Computed values

formula  space group  case  observed  functional  remark  result
W3ReS2Se6  Pm  -  -  r²SCAN+rVV10  -  density of states within about 0.4 eV of the Fermi level 0.198 states/eV per atom
Ca4HfN4  P-1  +2% biaxial strain in the (100) plane, other dimensions held  -  r2SCAN meta-GGA  -  hole mass (harmonic mean over directions) 2.226 m_e; energy relative to the unstrained cell 8.656 meV/atom; mean in-plane stress, positive in tension 4.189 GPa
SrPbRu2O6  Imm2  -  -  HSE06 hybrid DFT  -  net moment 0.4 μB per atom
half-Heusler MnCoTe  -  -  -  DFT (PBEsol)  -  lattice constant a 5.769 Å; density 8.353 g/cm³; mean distance to the nearest neighbour 2.498 Å
KO4I  I41/a  -  volume 17.49 Å³/atom (diffraction)  MACE-MPA-0 (machine-learned potential)  -  volume 19 Å³ per atom
InGa2Sb3  Imm2  under biaxial strain of -1% in the (001) plane  -  DFT (PBEsol)  -  volume 30 Å³ per atom
Be2AsI  P3m1  -  -  r²SCAN+D3(BJ)  -  volume 22 Å³ per atom
rock-salt HfN  Fm-3m  -  -  BLYP  without LO-TO splitting  top optical phonon 450 cm⁻¹
BaSrZr2O6  P4/mmm  -4.5% (001) biaxial strain, out-of-plane dimension fixed  -  DFT-LDA  -  mean electron mass 0.44 electron masses
GaSe  P-6m2  -  band gap 2.01 eV (hexagonal layered, 300 K, photoluminescence)  PBE0  -  theoretical band gap 2.3 eV
Mo4Se5S3  Cm  under uniaxial strain of +0.5% in the [010] direction  -  r²SCAN+D3(BJ)  -  longest distance from Mo to its first shell of neighbours 2.532 Å; mean transverse strain -0.094 %
gamma-In2Se3  -  -  volume 28.22 Å³/atom (diffraction)  PET-MAD-S 1.6 (machine-learned potential)  -  volume 30 Å³ per atom